LiEu4B3N6 (Im-3m): theory against experiment

### Volume
| source | value | notes |
|---|---|---|
| PBE+U | 14.73 Å³/atom | calculated |
| r2SCAN meta-GGA | 14.02 Å³/atom | calculated |
| DFT (PBE) | 14.07 Å³/atom | calculated |
| expt. | 14.62 Å³/atom | diffraction |

### Density
| source | value | notes |
|---|---|---|
| r2SCAN meta-GGA | 6.18 g/cm³ | calculated |
| DFT (PBE) | 6.16 g/cm³ | calculated |
| expt. | 5.93 g/cm³ | cubic, X-ray density |

### Lattice constant a
| source | value | notes |
|---|---|---|
| PBE+U | 7.443 Å | calculated |
| expt. | 7.425 Å | X-ray diffraction |
| expt. | 7.425 Å | cubic |